Calculated properties

## HgO (P3221), -0.75% biaxial strain parallel to (0001)
GW (G₀W₀@PBE) results
theoretical electronic band gap: 2.09 eV
measured: unstrained HgO (Pnma): band gap 2.19 eV (powder, photoconductivity)